antifluorite Na2S in Fm-3m (+1% biaxial strain parallel to (001)) was studied in rVV10, where its volume equals 23.3 Å³ per atom. Experimentally, unstrained Na2S (Fm-3m) has a volume of 23.39 Å³/atom (diffraction).

Within PET-MAD-S 1.6 (machine-learned potential), hexagonal WC in P-6m2 is found to have a volume of 10.5 Å³ per atom. In the lab, WC (P-6m2) shows a volume of 10.32 Å³/atom (diffraction).

Within DFT-PBEsol, L11 NiCu in R-3m is found to have a volume of 10.8 Å³ per atom.

CaZn2Sb2 in P-3m1 (at 0.5 GPa) was studied in DFT-PBEsol, where its volume equals 24.5 Å³ per atom. Experiment gives CaZn2Sb2 (P-3m1) at ambient pressure a volume of 25.50 Å³/atom (diffraction).